formula; symmetry; functional; heat of formation [eV atom⁻¹]; measured
half-Heusler HfPdSn; F-43m; DFT (r2SCAN); -0.77; -
SrLa7Zr6N14; R-3; DFT (r2SCAN); -1.66; -
cubic La2Zr2O7 (lanthanum zirconium oxide); Fd-3m; BEEF-vdW; -3.54; formation enthalpy = -4102 kJ/mol (powder, 298 K, high-temperature oxide melt drop solution calorimetry)
cubic GaBa2SbO6; Fm-3m; DFT (r2SCAN); -2.42; -
orthorhombic CdAgBa3S3F3; Pmmn; DFT (r2SCAN); -2.55; -
orthorhombic Be3SiPS2Cl3; I212121; r2SCAN+rVV10; -1.19; -
monoclinic CuMg9O10 (copper magnesium oxide); C2/m; r2SCAN+U; -2.80; -
triclinic BeZn7TeSe7; P1; DFT (r2SCAN); -0.81; -